[DFT (PBEsol)] tetragonal Ru-Ir-Ni-Al compound Ru2IrNi2Al5 (P4mm, no. 99): DOS within ~0.2 eV of E_F = 0.450 states/eV per atom
[DFT (PBE)] MoTaGe2Si2, slab model of the (100) surface, thickness: approx. 8 Å, indexing: ordered cell, substitution: Pd for outermost Ge: DOS within ~0.2 eV of E_F = 0.712 states/eV per atom
[PBE+D3(BJ)] monoclinic ordered Rb0.5Na0.5HO (Pm, no. 6), substitutional N impurity at the O site (6-fold site), 1 out of 12 (remark: doubtful: it includes the strain energy of another functional's geometry): substitutional energy = 4.8 eV
[DFT (PBE)] zinc-blende aluminum arsenide: average volume per atom = 24 Å³ per atom; vs measured: volume 22.67 Å³/atom (diffraction)
[DFT (PBE)] orthorhombic tungsten trioxide (Cmcm, no. 63), substitutional Nb impurity at the W site, Nb doping level: 25%: theoretical largest energy gap near the Fermi level = 1.511 eV, theoretical HOMO-LUMO gap = 0.000 eV; vs measured: undoped WO3 (P21/c): band gap 2.62 eV
[BLYP] Mo4CoPtNi2 (P4/mmm): DOS within ~0.4 eV of E_F = 0.914 states/eV per atom, spin polarisation in the vicinity of the Fermi level = 5.53 %, maximum local spin moment = 0.790 μB
[HSE06@PBE] monoclinic SnGe2N4(010) surface (P2_1/m, no. 11), film thickness 8.0 Å: theoretical direct band gap = 1.262 eV
[WC] CrFeN2 (P3m1): ΔH_f = -0.3 eV/atom